Calculated properties

crystal  symmetry  case  method  remark  result  measured
Pt$_{3}$S$_{2}$Se$_{4}$  P$\bar{3}$m1  +1.5% uniaxial strain along [11-20]  LDA  doubtful  density of electronic states g(E) within roughly 0.2 eV on either side of the Fermi level 0.208 states/eV per atom  -
HfMoN$_{2}$  P4/mmm  -  AM05  -  density of electronic states g(E) within roughly 0.2 eV on either side of the Fermi level 0.604 states/eV per atom; mean Fermi velocity ⟨v$_{F}$⟩ 5.133 10⁵ m/s  -
HfZrTi3N5  Imm2  -  GGA-PBE  -  density of electronic states g(E) within roughly 0.2 eV on either side of the Fermi level 0.385 states/eV per atom  -
NbSe$_{2}$  -  ultrathin sheet  GGA-PBEsol  -  density of electronic states g(E) within roughly 0.2 eV on either side of the Fermi level 0.867 states/eV per atom  -
HfSiGe$_{2}$  P$\bar{4}$m2  -  r²SCAN+SOC  -  density of electronic states g(E) within roughly 0.2 eV on either side of the Fermi level 0.302 states/eV per atom; mean Fermi velocity ⟨v$_{F}$⟩ 3.181 10⁵ m/s  -
CuZr  Pm-3m  +1% uniaxial strain along [110], other dimensions held  LAK  -  density of electronic states g(E) within roughly 0.2 eV on either side of the Fermi level 1.477 states/eV per atom; mean Fermi velocity ⟨v$_{F}$⟩ 2.698 10⁵ m/s  -
AlSb  P6$_{3}$/mmc  at 0.5 GPa  GGA-PBE  -  density of electronic states g(E) within roughly 0.2 eV on either side of the Fermi level 0.381 states/eV per atom; mean Fermi velocity ⟨v$_{F}$⟩ 8.310 10⁵ m/s; relative enthalpy (H − H$_{wurtzite}$) 171.8 meV/atom  -
Nb2Ti2CN3  Cmmm  -2.25% uniaxial strain along [001]  revPBE  -  density of electronic states g(E) within roughly 0.2 eV on either side of the Fermi level 0.395 states/eV per atom  -
VN  Fm-3m  -  GGA-PBE  -  density of electronic states g(E) within roughly 0.2 eV on either side of the Fermi level 0.859 states/eV per atom; isotropic shear modulus μ (Hill approximation) 158.5 GPa; VRH-averaged elastic modulus E 407.1 GPa; second-order elastic constant C$_{11}$ 618.0 GPa; second-order elastic constant C$_{12}$ 162.3 GPa; second-order elastic constant C$_{44}$ 123.9 GPa  shear modulus = 159 GPa (isotropic average), Young's modulus = 380 GPa (cubic, 298 K); VN (Fm-3m): C12 = 135 GPa (film, line-focus acoustic microscopy); VN (cubic, Fm-3m): C11 = 537 GPa (epitaxial single-crystal film on MgO(001), 2.6 um thick, SAW velocity directional variation), C44 = 132 GPa (epitaxial single-crystal film on MgO(001), 2.6 um thick, SAW velocity directional variation)
Ti$_{4}$C$_{3}$N  Pm$\bar{3}$m  -  r²SCAN  -  density of electronic states g(E) within roughly 0.2 eV on either side of the Fermi level 0.202 states/eV per atom; isotropic shear modulus μ (Hill approximation) 209.2 GPa; VRH-averaged elastic modulus E 500.2 GPa; second-order elastic constant C$_{11}$ 554.9 GPa; second-order elastic constant C$_{12}$ 133.3 GPa; second-order elastic constant C$_{44}$ 208.2 GPa  -
Li$_{3}$TlTe$_{3}$  Pm$\bar{3}$m  -0.5% biaxial strain in the (111) plane  GGA-PBE  -  density of electronic states g(E) within roughly 0.2 eV on either side of the Fermi level 0.433 states/eV per atom; strain-induced change in total energy 0.121 meV/atom; mean in-plane normal stress in the tension-positive convention -0.133 GPa  -
PdNiGe$_{2}$  P2$_{1}$/m  -0.75% uniaxial strain along [010]  LAK  -  density of electronic states g(E) within roughly 0.2 eV on either side of the Fermi level 0.324 states/eV per atom  -